Calculated properties

## tetragonal CuGa2SbSe2 in I-4m2
MS2 results
E_f: -0.28 eV per atom

## tetragonal Ta4Ag in I4/m
r²SCAN+SOC results
E_f: 0.21 eV per atom

## orthorhombic Sc2SbSe in Pmmn
HSE06 hybrid DFT results
E_f: -1.45 eV per atom

## cubic MgZrPdIn in F-43m
DFT (PBEsol) results
E_f: -0.45 eV per atom

## trigonal Sn3Pt2Se10 in P-3m1
r²SCAN+D3(BJ) results
E_f: -0.44 eV per atom

## orthorhombic InBi3Se2Te4 in Imm2
PET-OMat-S (machine-learned potential) results
E_f: -0.11 eV per atom

## orthorhombic Mo3Co3Ru2 in Pmm2
SevenNet-l3i5 (machine-learned potential) results
E_f: 0.13 eV per atom

## trigonal Mn2GeI6 in P-31m
r²SCAN+rVV10 results
E_f: -0.92 eV per atom

## triclinic C20H14MnS10 in P-1
rVV10 results
E_f: -0.03 eV per atom

## TaNi2Al2Ge in I4/mmm
WC results
remark: doubtful: it includes the strain energy of another functional's geometry
E_f: -0.39 eV per atom

## C5H5Br3GaN in P21/c
r²SCAN+D3(BJ) results
E_f: -0.40 eV per atom

## monoclinic C4H14Br2CoN2O6 in P21/c
HSE06 hybrid DFT results
E_f: -0.77 eV per atom

## rhombohedral Pb4SnSe2Te3 in R-3m
DFT (PBEsol) results
E_f: -0.41 eV per atom

## HfSSe in P2
r2SCAN meta-GGA results
remark: doubtful: it includes the strain energy of another functional's geometry
E_f: -1.33 eV per atom

## orthorhombic MgGa2SiN4 in Pmm2
RPA@r²SCAN results
E_f: -0.86 eV per atom

## orthorhombic BaAu2GeS2Se2 in P21212
r2SCAN meta-GGA results
E_f: -0.85 eV per atom

## PtCo4Al5 in P4/m
r2SCAN meta-GGA results
remark: doubtful
E_f: -0.67 eV per atom

## trigonal NaInHfF6 in P312
DFT (PBEsol) results
E_f: -3.06 eV per atom

## Hf2ZrN2 in R3m
DFT (PBEsol) results
E_f: -1.63 eV per atom

## AgHf2N3 in P-3m1
PET-OMAD-S+D3(BJ) (machine-learned potential) results
E_f: -1.26 eV per atom

## tetragonal Nb2IrGe2 in P4/mbm
vdW-DF2 results
remark: doubtful: it includes the strain energy of another functional's geometry
E_f: 0.03 eV per atom

## orthorhombic AgPS in Pnma
TM results
remark: doubtful: it includes the strain energy of another functional's geometry
E_f: -0.04 eV per atom

## tetragonal RuGa2 in P4/mmm
OFR2 results
E_f: -0.23 eV per atom
lab value: RuGa2 (Fddd): formation enthalpy = -123 kJ/mol, or -0.425 eV per atom (give or take 0.017, by direct synthesis calorimetry)

## rhombohedral AuRhO2 in R-3m
HSE06 hybrid DFT results
remark: doubtful: two programs disagree under PBEsol
E_f: -0.67 eV per atom